Compound; Symmetry; System; Functional; Remark; net magnetization [μB/atom]; lab value
PdNi₃; Cmmm; biaxial ε∥ = -3.6%, (100) plane; r²SCAN; -; 0.63; unstrained Ni0.75Pd0.25 (alloy, Fm-3m): saturation moment per atom 0.59 μB
GaVS₂Se₂; Pm; +2.4% shear deformation between [001] and [010]; PBE+D3(BJ); -; 0.05; -
Co2NCl; P3m1; -; r²SCAN; -; 0.81; -
Sr₃Cr₂O₅Br₂; I4/mmm; -; GGA-PBEsol; -; 0.50; -
VCuI₂F; C2/m; external pressure of 6 GPa; HSE03; -; 0.00; -
NdLa; R-3m; -; GGA-PBEsol; -; 2.04; -
hcp cobalt metal; -; -; GGA-PBE; -; 1.58; saturation moment per atom 1.7 μB (0 K)
CoAg; P6̄m2; uniaxial [11̄00] strain of -3.6%, laterally clamped; WC; -; 0.85; -
TiCo; Pm3̄m; -; r²SCAN; "not the ground state; doubtful"; 0.43; -
BaCaRu2O6; Imm2; -; GGA-PBE; -; 0.39; -
MnFeCo; I4mm; uniaxial [100] strain of +2%, laterally clamped; GGA-PBE; -; 2.12; -
Co₂Cu; I4/mmm; -; LDA; -; 1.10; -
CoPd₂Ni₃; Amm2; (001)-plane biaxial strain: -3.6%, cell clamped out of plane; vdW-DF-cx; -; 0.72; -
C14 ZrMn₂; -; -; GGA-PBE; -; 0.45; -
FePt2Ni; P4/mmm; +1.2% uniaxial strain along [001]; GGA-PBE; -; 1.07; -
Cr4GeS8; F-43m; on the lattice of V4GeS8; r²SCAN; -; 0.90; -
Sr₂RuSnO₆; I4/m; biaxial ε∥ = -0.5%, (100) plane; GGA-PBE; not the ground state; 0.20; -
Mo₇Co; Cmmm; -; GGA-PBE; -; 0.23; -
TiCoPt₂Al₂; Amm2; -; GGA-PBEsol; -; 0.00; -
NbWCo₆; P6̄m2; ferromagnetic order; r²SCAN; -; 0.37; -
La₂FeAlO₆; P4/mmm; -; r²SCAN; -; 0.50; -
fluorite TbO2; Fm-3m; -; LAK; -; 2.32; -
Gd2CuO4; I4/mmm; -0.5% uniaxial strain along [001]; GGA-PBE; -; 2.00; -
Ca₂AsVO₆; I4/m; -; LDA; -; 0.19; -